Ca1 Mg1 P1 Sb1 Sr1 (space group Cmc21, No. 36) was studied in GGA-PBEsol, where its volume per atom equals 27.8 Å³/atom.
Mo2 Rh1 Ta3 (space group P4/mmm, No. 123) was studied in BEEF-vdW, where its N(E) within ~0.4 eV of EF equals 0.674 states/eV per atom.
K3 Rb3 S2 Se3 Te1 (space group R3, No. 146) was studied in HSE, where its calculated VBM–CBM gap equals 1.80 eV.
Al1 As5 Ga2 In2 (space group R3m, No. 160) was studied in r²SCAN, where its direction-averaged hole mass mh (harmonic mean) equals 0.121 m₀.
Within r²SCAN, Al1 Cu1 Ni1 (space group Cmcm, No. 63) (+1.2% biaxial strain in the (010) plane) is found to have a N(E) within ~0.2 eV of EF of 0.284 states/eV per atom, an E(ε) − E(0) of 3.100 meV/atom and an average in-plane stress (σxx + σyy)/2 (tensile > 0) of 3.421 GPa.
Within TASK, Cd1 Hg1 S4 Zn2 (space group R3m, No. 160) is found to have an electron effective mass m* of 0.20 m₀.
Ga1 In3 N7 Sc3 (space group R3m, No. 160) (+0.5% biaxial strain in the (0001) plane) was studied in HSE03, where its calculated VBM–CBM gap equals 1.54 eV.
BaAgP (space group P63/mmc) was studied in PET-OMAD-S (machine-learned potential), where its isotropic shear modulus μ (Hill approximation) equals 31.54 GPa, its Hill-averaged Young's modulus equals 79.06 GPa, its elastic modulus C11 equals 113.3 GPa, its elastic modulus C12 equals 36.54 GPa, its elastic modulus C13 equals 32.41 GPa and its elastic modulus C33 equals 67.69 GPa.
Within PBEsol+U, F6 Ni1 Sn1 (space group R-3, No. 148) (at 2.5 GPa) is found to have a largest atomic spin magnetic moment of 1.793 μB.
Experiment gives unstrained MgSiN2 (wurtzite-derived orthorhombic, Pna21) a highest zone-centre phonon of 1026 cm⁻¹ (powder, Raman). Within r²SCAN, β-NaFeO2-type magnesium silicon nitride (+2.4% uniaxial strain along [100], other dimensions held) (remark: without LO-TO splitting) is found to have an ω_max(Γ) of 955 cm^-1.
F6 Hg1 Li2 Mg1 (space group R3, No. 146) was studied in r²SCAN, where its static k value equals 8.8.
When Ta (Im-3m) is measured, the volume is 18.06 Å³/atom (diffraction). Ta (space group Im-3m) was studied in PET-OMat-S (machine-learned potential), where its volume per atom equals 18.3 Å³/atom.
Within r2SCAN+D3(BJ), Bi2O2Te (bismuth oxytelluride) (space group I4/mmm, No. 139) is found to have a formation energy per atom of -1.00 eV per atom.
Within r²SCAN, Fr2 Rb6 Se1 Te3 (space group Fmm2, No. 42) is found to have a static k value of 6.0.
Pt1 S6 Sn1 Ti1 (space group R3, No. 146) was studied in r2SCAN+D3(BJ), where its lattice parameter a equals 6.124 angstrom, its c equals 17.27 angstrom, its density ρ equals 4.919 g/cm^3, its mean nearest-neighbour distance equals 2.411 angstrom, its d_min(S–first shell) equals 2.391 angstrom and its maximum first-shell bond length around sulfur equals 2.580 angstrom.
TaTiMoP3 (space group R3) was studied in TM, where its volume per atom equals 14.9 Å³/atom.
Within Stillinger-Weber (force field), ordered Hg0.5Zn0.5Se (space group Cm, No. 8) (at 1 GPa) is found to have a lowest optical phonon frequency at Γ (imaginary shown as negative) of 50.59 cm^-1.
Within rVV10, Ba6 Se8 Zr1 (space group Fm-3m, No. 225) (remark: doubtful: it includes the strain energy of another functional's geometry) is found to have a formation energy per atom of -1.92 eV per atom.
Within GGA-PBEsol, Ag1 Ti4 Zn1 Zr6 (space group I4/mmm, No. 139) is found to have a formation energy per atom of -0.04 eV per atom.
BaSrZnTeO6 (space group Cm) was studied in RS-DDH, where its calculated minimum direct band gap equals 3.595 eV.
Br6 Li2 Te1 (space group R-3, No. 148) was studied in r2SCAN+rVV10 (remark: doubtful), where its electron effective mass m* equals 1.23 m₀.
Within HISS, C2 Ga1 In1 Mn6 (space group Fm-3m, No. 225) is found to have a net magnetic moment μ of 2.40 μ_B/atom.
Within r²SCAN, Ga1 Mn1 (space group P213, No. 198) (at 10 GPa) (remark: without LO-TO splitting) is found to have an ω_max(Γ) of 293 cm^-1.
Ge1 Mg2 N4 Sn1 (space group Pmn21, No. 31) (-0.5% uniaxial strain along [100]) was studied in HSE, where its calculated VBM–CBM gap equals 2.79 eV.